Calculated properties

| Crystal | Space group | Case | experiment | Method | Theoretical smallest valence-to-conduction band gap at the same k-point [eV] |
|---|---|---|---|---|---|
| GaCl2I | #12 | external pressure of 1.5 GPa | - | LDA | 2.850 |
| SiSn | #186 | (0001) plane strained biaxially by +2%, remaining dimensions unchanged | - | LAK | 0.697 |
| Mg2ZnSSe2 | #156 | - | - | M06-SX | 3.229 |
| PbCd3Se2Te2 | Amm2 | - | - | GGA-PBEsol | 1.240 |
| orthorhombic tridymite (SiO2) | #20 | under uniaxial strain of -2% in the [001] direction | unstrained SiO2 (P42/mnm): optical gap = 8.75 eV (single crystal, 290 K, optical absorption threshold) | HSE06 | 7.456 |
| Y2LuAlS6 | R3 | - | - | HSE06 | 3.463 |
| ScIn3GaN5 | #160 | - | - | SOGGA | 0.445 |
| GaAl2P3 | #44 | external pressure of 8 GPa | - | r²SCAN | 2.094 |
| Ba5P4 | #64 | - | - | HSE06 | 1.816 |
| CsAuMgTe2 | Cmme | - | - | HSE06 | 3.184 |
| half-Heusler LiZnAs | #216 | external pressure of 6 GPa | LiZnAs (F-43m) at ambient pressure: band gap = 1.51 eV | B1WC | 2.010 |
| K2TlAsCl6 | #146 | - | - | DD-RSH-CAM | 4.149 |